| compound | symmetry | case | experiment | method | mean atomic volume [A^3/atom] |
|---|---|---|---|---|---|
| Na2In2GeS6 | Cc | +0.75% uniaxial strain along [100] | unstrained Na2In2GeS6 (Cc): volume 25.07 Å³/atom (293 K, diffraction) | PBE | 26.7 |
| Hf2 Si3 Ti2 V1 | Pm | - | - | PET-OMat-S (machine-learned potential) | 16.5 |